DFT results

TaO (R-3m) was studied in r2SCAN, where its average volume per atom equals 14.2 Å³/atom. Measurements on TaO (Fm-3m) find a volume of 10.81 Å³/atom (diffraction).
Within r²SCAN+rVV10, Cr2Se3S (Pm) is found to have an average volume per atom of 19.6 Å³/atom.
Within r²SCAN+rVV10, Cu2PdSb2 (P-3m1) is found to have an average volume per atom of 18.3 Å³/atom.
Within r2SCAN, Ta3Ni2Ga (Fd-3m) is found to have an average volume per atom of 14.7 Å³/atom.
Within r²SCAN+rVV10, Bi5Sn3Tb (P4/mmm) is found to have an average volume per atom of 31.1 Å³/atom.
Cu2Ga2TaSe5 (Pm) was studied in r²SCAN+rVV10, where its average volume per atom equals 21.6 Å³/atom.
Within r²SCAN+rVV10, Cu2Ge2MoTe5 (P1) (treated as non-magnetic) is found to have an average volume per atom of 26.0 Å³/atom.
Within r2SCAN, Pd13Co2Zr5 (P4/m) is found to have an average volume per atom of 15.6 Å³/atom.
Within r2SCAN, MgSiO3 post-perovskite (Cmcm) is found to have an average volume per atom of 8.1 Å³/atom. In experiments on MgSiO3 (Pbca), the volume is 10.43 Å³/atom (diffraction).
NaSrAuHgAs2 (P21/m) was studied in r²SCAN+rVV10, where its average volume per atom equals 23.8 Å³/atom.
Fe2OCl4 (C2/m) was studied in r²SCAN+U+rVV10, where its average volume per atom equals 21.4 Å³/atom.
Within r²SCAN+rVV10, InAuMgSe2 (P21/m) is found to have an average volume per atom of 23.0 Å³/atom.
Within r2SCAN, Ca3RhBi3 (R3c) is found to have an average volume per atom of 28.3 Å³/atom.
Within r2SCAN, Tc2Nb8O25 (I-4) is found to have an average volume per atom of 13.7 Å³/atom.
Within r2SCAN, Co2O5P (C2/c) is found to have an average volume per atom of 10.7 Å³/atom.
Within r2SCAN, Fe5Sc4Gd (P4/m) is found to have an average volume per atom of 17.9 Å³/atom.